1. AsTe2 (space group C2/m): BEEF-vdW atomic volume 30.8 Å³/atom
2. rhombohedral lithium iridium selenide LiIrSe2 (space group R-3m, #166), (11-20) in-plane biaxial strain of +1.5%: WC atomic volume 18.7 Å³/atom
3. lanthanum iron fluoride LaFeF<sub>6</sub> (space group Fm-3m, No. 225), -0.8% biaxial strain in the (110) plane: PBEsol atomic volume 19.1 Å³/atom
4. Zr3Sn (space group Pm-3m): SCAN+rVV10 atomic volume 21.9 Å³/atom; vs measured: Zr3Sn (Pm-3n): volume = 22.31 Å³/atom (diffraction)
5. barium aluminum telluride BaAl<sub>2</sub>Te<sub>4</sub> (space group Cccm, No. 66): PET-OMAD-S (machine-learned potential) atomic volume 34.3 Å³/atom; vs measured: BaAl2Te4 (P4/nbm): volume = 34.77 Å³/atom (diffraction)
6. magnesium cadmium mercury selenide MgCd<sub>2</sub>Hg<sub>2</sub>Se<sub>5</sub> (space group I-4m2, No. 119): PET-OMat-S (machine-learned potential) atomic volume 29.6 Å³/atom
7. Cs2 K1 La3 Se3 Te3 (space group P1, No. 1): PET-MAD-S 1.6 (machine-learned potential) atomic volume 38.5 Å³/atom
8. As2 O1 S1 Se1 (space group P1, No. 1): LDA (remark: doubtful: it relaxed to a cell whose proportions differ from the given one's by over 8%) atomic volume 18.8 Å³/atom
9. N4 Nb3 O4 Ta1 (space group Cm, No. 8): PBE0 atomic volume 13.3 Å³/atom
10. Cd3ZnSe3Te (space group Cm): MACE-MPA-0 (machine-learned potential) atomic volume 30.1 Å³/atom
11. Cd3Hg3Se2S4 (space group Cm): PBEsol atomic volume 26.1 Å³/atom
12. B2 C8 Hg1 N8 (space group P-3m1, No. 164): optB86b-vdW atomic volume 16.4 Å³/atom